First-principles data

| Crystal | Symmetry | System | Theory | Remark | Result | expt. |
|---|---|---|---|---|---|---|
| MnFe₂Co | R3̄m, No. 166 | - | r²SCAN | - | mean atomic volume 12.3 Å^3/atom | - |
| LiVF₆ | C2/m, No. 12 | - | GGA-PBEsol | - | computed minimum vertical band gap 3.118 eV | - |
| weberite-type La₃TaO₇ | Cmcm, No. 63 | +1% [100] uniaxial strain, lateral dimensions fixed | RS-DDH | - | computed energy gap 5.60 eV | unstrained La3TaO7 (orthorhombic weberite, Cmcm): band gap 4.6 eV |
| ErPdCu₄ | F4̄3m, No. 216 | - | WC | - | computed energy gap 0.00 eV | - |
| LaLuS₂ | R3m, No. 160 | - | GGA-PBEsol | doubtful | mean Fermi velocity ⟨vF⟩ 4.068 10⁵ m/s | - |
| ordered Al₁.₅Ga₀.₅CO | Fmm2, No. 42 | - | r²SCAN | - | min. optical phonon freq. at Γ (imag. as negative) 166.1 cm⁻¹; mean high-frequency relative permittivity 5.218; long-wavelength refractive index n∞ averaged over polarisation directions 2.284 | - |
| davemaoite (CaSiO₃) | Pm3̄m, No. 221 | - | LDA | - | computed minimum vertical band gap 5.432 eV | - |
| Na₅LiO₆ | Cm, No. 8 | - | r²SCAN | - | mean high-frequency relative permittivity 2.357; long-wavelength refractive index n∞ averaged over polarisation directions 1.535 | - |
| In₄Te₃ | R3̄m, No. 166 | - | LDA | - | mean atomic volume 28.9 Å^3/atom | In4Te3 (Pnnm): volume 31.62 Å³/atom (diffraction) |
| In₂AlAsSb₂ | P3m1, No. 156 | (0001) in-plane biaxial strain of +2% | PET-OMat-S (machine-learned potential) | - | min. optical phonon freq. at Γ (imag. as negative) 20.99 cm⁻¹ | - |
| Ni₂In₃ | P3̄m1, No. 164 | - | PET-OMAD-S (machine-learned potential) | - | mean atomic volume 17.4 Å^3/atom | volume 17.65 Å³/atom (diffraction) |
| LiZrPtGa | F4̄3m, No. 216 | - | rSCAN | - | computed energy gap 1.50 eV | - |
| V3TiC2Ge2 | P3m1 | - | GGA-PBEsol | - | formation energy per atom -0.66 eV/atom | - |
| AgNiIn2Bi2 | F222 | - | HSE | - | formation energy per atom 0.06 eV/atom | - |
| TiSi₃C₄ | Amm2, No. 38 | (001) in-plane biaxial strain of +1% | GFN1-xTB (tight binding) | - | strain energy Es 1.999 meV atom⁻¹; average in-plane normal stress (+ tensile, − compressive) 2.806 GPa | - |
| WPt2Ni | I-4m2 | - | N12 | - | mean atomic volume 14.0 Å^3/atom | - |